Computed values

At the DFT (r2SCAN) level, SrSn3O4 (P-62c) shows an energy of formation of -1.83 eV per atom. At the r2SCAN+rVV10 level, NaMgAs (R-3m) shows an energy of formation of -0.77 eV per atom. According to DFT (r2SCAN), Ca5Sn3 (P63/mcm) has a volume of 32.3 Å³ per atom. At the DFT (r2SCAN) level, Pb₂Th₅O₁₁F₂ (Imm2) shows a calculated band gap of 2.99 eV. According to DD-RSH-CAM with spin-orbit coupling, KSnAs (P6₃mc) has a calculated excess of the least direct gap over the band gap by DD-RSH-CAM of 0.03 eV. According to r2SCAN+rVV10, cadmium(II) telluride (P6₃/mmc) has a net moment of 0.00 μB per atom. According to DFT (r2SCAN), Hf₂GeSiSe₂ (P4/nmm) has a volume of 18.5 Å³ per atom. At the r2SCAN+rVV10 level, Rb2AgInBr6 (P21/c) shows an energy of formation of -1.32 eV per atom. At the r2SCAN+rVV10 level, CaEuO₂ (R-3m) (remark: the magnetic order is undecided) shows a net moment of 0.00 μB per atom. At the hybrid DFT (HSE06) level, Rb₂W₃Mo₃Te₆ (P-6) shows a calculated band gap of 0.38 eV. According to hybrid DFT (HSE06), AgBa2GaO4 (P4/mmm) has a calculated band gap of 2.75 eV. At the DFT (r2SCAN) level, U₂Fe₃Si (P6₃/mmc) shows a volume of 15.0 Å³ per atom. According to a fit to the RPA's screening (on r2SCAN's bands), In₂TeCl₆ (Fm-3m) has an inverse range of the screening of 1.21 Å⁻¹. At the r2SCAN+U level, Al₂CrF₉ (P-3m1) shows a largest atomic moment of 2.40 μB, a magnetisation of 0.00 T and a lead of parallel spins over the best other order of -1 meV per magnetic atom. At the DFT (r2SCAN) level, NaCoS₂ (P-3m1) shows an energy of formation of -0.84 eV per atom. According to DFT (r2SCAN), CoWN₂ (P6₃/mmc) has a largest atomic moment of 2.27 μB, a magnetisation of 0.00 T and a lead of parallel spins over the best other order of -71 meV per magnetic atom. According to HSEsol, LuScCl₃ (C2/m) has an energy of formation of -1.98 eV per atom. According to DFT (r2SCAN), LuScNi₂ (Fm-3m) has a net moment of 0.00 μB per atom. According to DFT (r2SCAN), Gd₂Pd₄PtHg (P4/mmm) has an energy of formation of -0.79 eV per atom. According to DFT (r2SCAN), BaCo₂(PO₄)₂·H₂O (C2) has an energy of formation of -2.09 eV per atom. According to PBEsol+DMFT at 600 K with U = 7.8 eV, paramagnetic, spinel cobalt(II) chromite (u: 7.8, double counting: following, kelvin: 600) has a paramagnet's gap by DMFT of 3.1 eV, a paramagnet's largest lasting local moment along one axis by DMFT of 2.9 μB and a largest instantaneous local moment along one axis by DMFT of 3.07 μB. In experiments on CoCr2O4 (Fd-3m), the band gap is 2.5 eV (single crystal, 10 K, optical conductivity onset from reflectivity). According to DFT (r2SCAN), KGaTeO₅ (P-1) has a volume of 15.0 Å³ per atom. According to PBE0, lanthanum(III) fluoride (P6₃/m) has a net moment of 0.00 μB per atom. At the r2SCAN+U level, Fe₃O₃(AsO₄) (R3m) shows an energy of formation of -1.59 eV per atom. According to diffusion Monte Carlo on cohesion (with LDA's fixed nodes), ScHSe (P-6m2) has a cohesive energy by diffusion Monte Carlo of 4.35 eV per atom. According to r2SCAN+rVV10, In2O3 (Pbcn) has a density of 7.54 g/cm³, an energy above competing phases of 29 meV/atom and a cohesive energy of 4.65 eV/atom. In experiments on In2O3 (Ia-3), the cohesive energy is 4.49 eV per atom. In experiments on In2O3 (cubic bixbyite, Ia-3), the density is 7.17 g/cm³ (298 K). According to B3LYP, Cs2PtAs2 (Cmcm) has a volume of 37.7 Å³ per atom. At the a study of an altermagnet's splitting in HSE06 (with r2SCAN's k-mesh correction) level, NH₄Cu₂F₅ (Cc) (remark: from a coarse k-mesh) shows a mean altermagnetic splitting in HSE06 of 0.071 eV. According to r2SCAN+rVV10, TiTaC₂ (R-3m) has an energy of formation of -0.93 eV per atom. At the r2SCAN+rVV10 level, Li₃FeSe₂I₂ (P-4m2) shows a net moment of 0.00 μB per atom. At the r2SCAN+U level, LiCrF₃ (Cc) shows an energy of formation of -2.85 eV per atom. According to r2SCAN+rVV10, Cd₂SnSe₄ (P1) has a volume of 28.5 Å³ per atom.